First-principles data

According to LDA, GeBiSbTe₄ (space group R3m) has a mh* (harmonic average over directions) of 0.128 m_e, a Voigt–Reuss–Hill shear modulus of 28.80 GPa, an aggregate Young's modulus Y (VRH) of 70.50 GPa, a C11 of 90.81 GPa and a C12 of 19.93 GPa. According to AM05, the (110) zinc-blende ZnSe surface (t_film = 10.1 Å) has an electron affinity (EA) of 3.83 eV. As measured, the (110) surface of ZnSe (F-43m) has an electron affinity of 4.12 eV ((110) face, photoemission ionisation energy minus band gap). At the PBEsol level, V_Mg⁰ in MgCuAl₂ (space group Cmcm) (32-site supercell) shows a N(E) within ~0.4 eV of EF of 0.293 states/eV per atom. According to LDA, the (112̄0) ScInO₃ surface (space group R3̄) (t_film = 10.7 Å) has an average nearest-neighbor distance ⟨dNN⟩ of 2.027 Å, a height difference between the highest and lowest nuclei in the film of 9.982 Å and a smallest interatomic separation of 1.888 Å. At the SevenNet-l3i5 (machine-learned potential) level, Sb3N5 (space group Cmcm) shows an E_form of 0.62 eV per atom. According to PBEsol, Al_Hg in zinc-blende mercury(II) selenide (space group F4̄3m) (6.25% Al-doped) has a lattice parameter a of 6.121 Å, a doped-site bond distance d_avg, averaged over the 4 nearest neighbours of 2.440 Å and a per-atom volume change ΔV/V0 of -0.584 %. According to PBEsol, V_Mo⁰ (site 2 of 3) in TaMoN₂ (space group P3) (36-site supercell) has a N(E) within ~0.4 eV of EF of 0.338 states/eV per atom. At the MACE-MPA-0 (machine-learned potential) level, La₂ScTl₉ (space group P3̄m1) shows a volume of 28.2 Å3/atom. At the LDA level, a (110)-oriented surface of calcium boride (CaB₆) (space group Pm3̄m) (t_film = 14.7 Å) shows an E_vac − EF of 5.33 eV. When CaB6 (Pm-3m) is measured, the work function is 2.86 eV (thermionic emitter). At the PBE level, the (100) GeSi₃ surface (space group C2) (film thickness: 10.1 Å, termination: H) shows an electron affinity (EA) of 3.90 eV. At the EAM (force field) level, TiWCo₄ (space group P6̄m2) shows an incompressibility of 190 GPa. At the r²SCAN level, Nb substituting for W in WMoS4 (space group P-6m2) (1 in 4) shows a computed largest eigenvalue gap in the neighborhood of the Fermi level of 0.535 eV and a computed E_LUMO − E_HOMO of 0.000 eV. Experimentally, undoped WMoS4 (alloy, P63/mmc) has a band gap of 1.4 eV (photoluminescence at ambient conditions). According to r²SCAN+rVV10, WNbS₃Te (space group P3m1) (remark: doubtful) has a N(E) within ~0.4 eV of EF of 0.456 states/eV per atom. According to PET-OMAD-S (machine-learned potential), MgCdZnTe3 (space group P63mc) has an E_form of -0.52 eV per atom. At the MEAM (force field) level, Fe₂Co (space group Cmme) shows a volume of 11.5 Å3/atom. At the TPSS level, Si₂CGe (space group Pmn2₁) (remark: doubtful) shows a N(E) within ~0.4 eV of EF of 0.111 states/eV per atom.